Simulation summary

DFT (PBEsol) gives La2Ag3Zn (Cm) an atomic volume of 22.7 A^3/atom.
DFT (PBEsol) predicts that LaNaO2 (R-3m) has an atomic volume of 19.7 A^3/atom.
optB88-vdW gives Ti4AsInN2 (P-6m2) an atomic volume of 13.8 A^3/atom.
DFT (r2SCAN) predicts that CaAu4P2 (R-3m) has an atomic volume of 19.0 A^3/atom.
DFT (r2SCAN) gives TiPSe (Immm) an atomic volume of 16.6 A^3/atom.
DFT (r2SCAN) predicts that KFeF6 (R-3m) has an atomic volume of 13.8 A^3/atom.
TM predicts that TlInSeBr6 (I-4) has an atomic volume of 29.9 A^3/atom.
r²SCANh gives ordered CsCl0.5Br0.5 (P4/mmm) an atomic volume of 46.0 A^3/atom.
r²SCAN+D3(BJ)-ATM+SOC predicts that KLuSe2 (P-3m1) ((10-10) plane strained biaxially by -2%) has an atomic volume of 26.9 A^3/atom.
SCAN+rVV10 gives Cs4OBrI (I4mm) an atomic volume of 43.9 A^3/atom.
SOGGA11 predicts that Sc3AlN4 (Pm-3m) has an atomic volume of 10.8 A^3/atom.
DFT (PBEsol) gives Rb2TiCl2Br4 (C2/m) an atomic volume of 29.7 A^3/atom.
DFT (r2SCAN) gives Li2HfBr2I4 (C2/m) an atomic volume of 37.4 A^3/atom.
SevenNet-0+D3(BJ) (machine-learned potential) gives KNa2SbO4 (I-42m) an atomic volume of 16.4 A^3/atom.
r²SCAN+rVV10 predicts that ScPt2Ag (P4/mmm) has an atomic volume of 16.1 A^3/atom.
PET-OMAD-S (machine-learned potential) predicts that Na2ZrSe3 (C2/m) has an atomic volume of 23.5 A^3/atom. Experimentally, it has a volume of 23.81 Å³/atom (diffraction).